Calculated properties

Q: What does r2SCAN give for AlB2-type magnesium diboride [P6/mmm]?
A: The near-Fermi-level density of states (DOS, window half-width ≈ 0.2 eV) is 0.218 states/eV per atom, the Fermi velocity averaged over the Fermi surface is 8.712 10⁵ m/s, the polarization-averaged intraband plasma energy is 7.087 eV, the ωp (basal plane) is 7.250 eV, the Drude ħω_p (c-axis component) is 6.747 eV and the (ρλ)_avg over directions is 9.310 10⁻¹⁶ Ω m².
Experiment gives it a plasma energy of 6.3 eV (in the basal plane, 295 K, ellipsometry and reflectivity) and a plasma energy of 6.3 eV (roughly, along c, from the spectral weight below 1.7 eV, at room temperature, by ellipsometry and reflectivity, on a single crystal).

Task: estimate the PBEsol result for ScCu5 [F-43m] (remark: doubtful: two programs disagree under PBEsol).
Answer: polarization-averaged intraband plasma energy 3.617 eV

Q: What does SCAN+rVV10 give for BaMg4Ga2Si [P4/mmm]?
A: The E_f is -0.30 eV atom⁻¹.

Q: What does PBEsol give for β-MgAgSb [P4/nmm]?
A: The E_f is -0.23 eV atom⁻¹.

Q: What does r2SCAN give for Y2Rh3Cu [R-3m]?
A: The near-Fermi-level density of states (DOS, window half-width ≈ 0.2 eV) is 0.721 states/eV per atom, the polarization-averaged intraband plasma energy is 4.038 eV, the ωp (basal plane) is 4.026 eV, the Drude ħω_p (c-axis component) is 4.062 eV, the (ρλ)_avg over directions is 12.18 10⁻¹⁶ Ω m² and the ρλ perpendicular to the c-axis is 12.11 10⁻¹⁶ Ω m².

Q: What does HSE06 give for CaYCu2Ge2 [P-3m1]?
A: The lowest q = 0 optical phonon frequency ν_opt (minus sign if imaginary) is 47.85 cm⁻¹.

Task: estimate the LAK result for ruthenium monoboride (RuB) [P-6m2] (+2.4% biaxial strain in the (11-20) plane).
Answer: calculated Eg 0.00 eV

Q: What does PBEsol give for K2SCl4IBr [I4]?
A: The lowest q = 0 optical phonon frequency ν_opt (minus sign if imaginary) is 19.47 cm⁻¹, the relative permittivity εr (electronic contribution, averaged over directions) is 4.492, the orientationally averaged refractive index in the long-wavelength limit is 2.119 and the birefringence Δn (ne − no) is 0.287.